Compound  Space group  System  Theory  E_vac − E_VBM [eV]  measured
Bi3O2S3(001)  I4/mmm  -  r²SCAN+D4  4.75  -
aluminum antimonide (AlSb)  -  (110) slab  r²SCAN+rVV10  5.09  ionisation energy = 5.22 eV ((110) face)
Ca4Ta2O9(0001)  P-3c1  -  r2SCAN  3.97  -
ZnGaAsS  R3m  (11-20) surface  r2SCAN  5.53  -